Computed values

Calculations on Al1 Ga2 P3 in #21 (biaxial ε_∥ = -3%, (010) plane) with r²SCAN yield a calculated energy gap of 1.67 eV.
With r²SCAN, we obtain for Al1 O6 Sr2 Ta1 in #123 (biaxial ε_∥ = +0.5%, (001) plane) (remark: doubtful) an effective mass of electrons of 0.44 m_e.
With PBEsol, we obtain for Ag1 Cl6 Cs2 Sc1 in #123 a formation energy of -1.83 eV per atom.
Calculations on I3 Mg2 P1 Sn1 in #123 with LDA yield a V/N of 28.3 Å³ per atom.
With PBE, we obtain for a sheet of WMoSe3Te (+1.5% uniaxial strain along a shortest lattice vector) (remark: doubtful) an ionization potential of 5.26 eV.
Calculations on a two-dimensional (2D) nanosheet of Nb1 Te4 W1 with r²SCAN yield a workfunction of 5.04 eV.
Calculations on As3 Ga4 P1 in #38 (biaxial ε_∥ = -3%, (001) plane) with LDA yield a hole effective mass m_h* harmonically averaged over directions of 0.107 m_e.
Experiment gives Be (P63/mmc) a volume of 8.11 Å³/atom (diffraction). With PBEsol, we obtain for Be in #194 a V/N of 7.9 Å³ per atom.
Calculations on O6 Pb2 Ru1 Ti1 in #87 (+0.8% uniaxial deformation along [001]) with r²SCAN yield a lattice parameter a of 5.547 Å, a unit cell dimension c of 7.977 Å, a ρ of 8.920 g/cm^3, an average nearest-neighbor distance of 2.109 Å, a shortest O nearest-neighbour distance of 1.962 Å and a largest O–ligand distance in the first coordination shell of 2.000 Å.
Calculations on TaW2MoS8 in Pmm2 (on the lattice of TaW2MoSe8) with LDA yield a calculated energy gap of 0.00 eV.
With PET-OMat-S (machine-learned potential), we obtain for Cd1 Ga1 In1 O4 in #160 (at 7.5 GPa) a V/N of 12.7 Å³ per atom.
With PBE, we obtain for O4 Ta1 V1 in #10 (remark: not the ground state) a V/N of 11.3 Å³ per atom.
With r2SCAN+D3(BJ), we obtain for Mg3 Pb1 S2 Se2 in #65 an effective mass of electrons of 0.33 m_e.
With HSE06+D3(BJ), we obtain for La2 Li2 Si2 Sn1 in #36 a calculated energy gap of 0.00 eV.
Calculations on As1 I1 Mg2 in #160 with GW (G0W0 from PBE) yield a calculated energy gap of 1.73 eV.
With PBEsol, we obtain for Ge1 Nb1 O4 in #13 a ρ of 6.085 g/cm^3, an average nearest-neighbor distance of 1.912 Å, a lattice parameter a of 4.595 Å, a unit-cell parameter b of 5.514 Å, a unit cell dimension c of 4.945 Å and an angle β between the conventional lattice vectors a and c of 90.57 degrees.
Calculations on Cr3Si-type Nb₃Al with PET-MAD-S 1.6 (machine-learned potential) yield a V/N of 17.5 Å³ per atom.
Calculations on K2As4S7 in C2/c with r²SCAN yield a ρ of 2.978 g/cm^3, an average nearest-neighbor distance of 2.386 Å, a lattice parameter a of 9.804 Å, a unit-cell parameter b of 7.782 Å, a unit cell dimension c of 17.62 Å and an angle β between the conventional lattice vectors a and c of 92.11 degrees.
Calculations on Hf1 Si4 Ti1 in #38 (biaxial ε_∥ = -1.5%, (001) plane) with PET-OMat-S (machine-learned potential) yield a V/N of 15.1 Å³ per atom.
Calculations on Mg5 S2 Se2 Te1 in #44 with SevenNet-l3i5 (machine-learned potential) yield a V/N of 26.5 Å³ per atom.
With LDA, we obtain for a sheet of In2SeS (+4% uniaxial strain in its plane, at right angles to a shortest lattice vector, other dimensions held) a calculated direct band gap of 1.410 eV.
Calculations on Pb2 S1 Se1 in #166 with PBEsol yield an energy relative to the C2/m phase of -2.24 meV atom⁻¹.
Calculations on La2YLuO6 in P3m1 (-2% biaxial strain in the (0001) plane) with B3LYP yield a calculated direct band gap of 5.559 eV.
With PET-OMAD-S (machine-learned potential), we obtain for Ge6 Si5 Ta1 in #25 a VRH shear modulus G of 28.06 GPa, a Young's modulus E in the Hill approximation of 74.98 GPa, a ν_H of 0.336, a speed of sound (longitudinal, polycrystalline) of 4.874 km s⁻¹, a speed of sound (shear waves, polycrystal) of 2.421 km s⁻¹ and a Debye temperature Θ_D from the average sound velocity of 289.2 K.
Calculations on Al2 O6 Sc1 Y1 in #44 with PBE yield a V/N of 10.1 Å³ per atom.
With PBE, we obtain for As2 Be1 Pb1 in #160 (-1.2% uniaxial deformation along [112̄0]) a V/N of 24.0 Å³ per atom.
With PBE, we obtain for Lu1 Mn2 O6 Sc1 in #164 (remark: doubtful: it includes the strain energy of another functional's geometry) a formation energy of -2.53 eV per atom.
With PET-OMat-S (machine-learned potential), we obtain for Hg2Zn2S3Se in P3m1 (+2.4% biaxial strain in the (11-20) plane) a V/N of 24.9 Å³ per atom.
Calculations on Li2ClBr in P3m1 (+2% biaxial strain in the (0001) plane) with GW (G0W0 from PBEsol) yield a calculated direct band gap of 7.793 eV.
With PET-MAD-S 1.6 (machine-learned potential), we obtain for As4 In5 P1 in #160 a formation energy of -0.38 eV per atom.
With MACE-MPA-0 (machine-learned potential), we obtain for C4 Hf3 Ti1 in #221 a frequency of the lowest Γ-point optical mode (negative values denote imaginary frequencies) of 145.4 1/cm.
Experiment gives unstrained Hf1 O2 (amorphous) a band gap of 5.7 eV (electron energy loss spectroscopy). Calculations on Hf1 O2 in #137 (ε = +1% along [001], all other strain components zero) with HSE06@PBE yield a calculated energy gap of 6.49 eV.